First-principles data

AlN [P-6m2, No. 187]; DFT (PBEsol); volume: 9.0 Å³/atom; vs lab value: AlN (P63mc): volume = 10.43 Å³/atom (diffraction)
HfTiN2 [Cm]; DFT (PBEsol); volume: 10.4 Å³/atom
Co₃YB₂ [P6/mmm, No. 191], (0001) biaxial strain, ε = +1%; DFT (PBE); strain perpendicular to the (0001) plane: -0.986 %
NiPtRuSi₆ [P3m1, No. 156]; PET-OMat-S (machine-learned potential); lowest optical-branch frequency at the BZ center (negative for an imaginary mode): 56.42 cm⁻¹